Simulation summary

Crystal  Space group  Case  Functional  Remark  Calculated minimum direct energy gap [eV]  measured
tin nitride  No. 220  -  PBE+rVV10L  -  0.280  Sn3N4 (γ, spinel, Fd-3m): band gap = 1.55 eV
zinc-blende gallium arsenide  No. 216  -  GW (G0W0 from PBE)  -  0.574  band gap = 1.42 eV (298 K, direct)
lanthanum yttrium nitride (LaY4N5)  No. 166  biaxial ε∥ = +2%, (0001) plane  r2SCAN meta-GGA  -  0.818  -
lithium hafnium oxide (Li8HfO6)  No. 148  biaxial ε∥ = +3%, (0001) plane  HSEsol  -  6.910  -
SnBi2Se2Te2  -  two-dimensional structure  LDA (VWN)  doubtful: the gap is so narrow that the bands may be crossed or inverted  0.374  -
WMoS3Se  P3m1  +2% biaxial strain in the (0001) plane  rev-vdW-DF2  -  0.742  -
GeSi4C7  No. 174  -  PBE+D3(BJ)  -  0.274  -
aluminum gallium nitride (Al5Ga3N8)  No. 81  -  HSE06@PBE  -  4.317  -
rock-salt sodium bromide  -  -  HSE06@PBE  -  5.302  band gap = 7.5 eV (NaCl structure, approximate value)
WSeTe  No. 186  under biaxial strain of -2.25% in the (0001) plane, other dimensions fixed  PBE+D3(BJ)  -  1.243  -
YLuAl2O6  P21/c  -  HSE06@PBE  -  4.662  -
iridium niobium sulfide (IrNbS4)  -  two-dimensional structure  HSE06 hybrid DFT  -  1.335  -
Li3Ag3Cl5Br  No. 156  -  HSE06@PBE  -  2.850  -
silver aluminum telluride  No. 122  -  PW91  -  1.010  band gap = 2.27 eV (300 K, room-temperature measurement quoted from Tell et al.)
W4SeTe7  P3m1  -3% uniaxial strain along [1-100], other dimensions held  HSE06@PBE  -  1.234  -
niobium vanadium oxide (NbVO5)  No. 8  -  DFT (PBEsol)  -  1.915  -
lanthanum aluminum phosphide (LaAlP2)  No. 156  -  WC  -  0.862  -
zinc-blende AlP  F-43m  on the lattice of GaP  DFT (PBE)  -  3.077  unstrained AlP (F-43m): smallest direct gap = 3.6 eV (298 K, at zone centre)
W2SSe3  No. 156  -  PBE+D3(BJ)  -  1.314  -
magnesium bismuth titanium oxide (MgBi2TiO6)  No. 148  -  revPBE  -  2.316  -
PZT 50/50  No. 123  -  HSEsol  -  3.244  -
PbSb2O6-type SrSb2O6  P-31m  -  DFT (PBEsol)  -  3.237  -
cubic yttrium oxide  No. 206  -  HSE06 hybrid DFT  -  5.776  band gap = 5.6 eV (approximate value)
W4SeS7  No. 8  biaxial ε∥ = -2.4%, (100) plane  r2SCAN meta-GGA  -  1.451  -